compound	space group	experimental value	method	bulk elastic modulus [GPa]
PbZrS3	Pm-3m	-	AFQMC	86
monoclinic ScSbSe₃	P2₁/m	-	rVV10	34
Cs2PdCdBr6	I4/mmm	-	PET-MAD-S 1.6 (machine-learned potential)	16
β-Tl	-	Tl (P63/mmc): bulk modulus 31 GPa (powder, 295 K, X-ray diffraction in a diamond-anvil cell)	DFT-PBEsol	37
tetragonal NaCuHgSnTe₄	I-4	-	SevenNet-0 (machine-learned potential)	29
tetragonal KMgAsO₄	I-4	-	DFT-r2SCAN	44
tetragonal Mg-Gd-Au compound Mg₂GdAu	I4/mmm	-	DFT-PBEsol	66
rhombohedral Li₂TeI₆	R-3	-	r²SCAN+D3(BJ)	14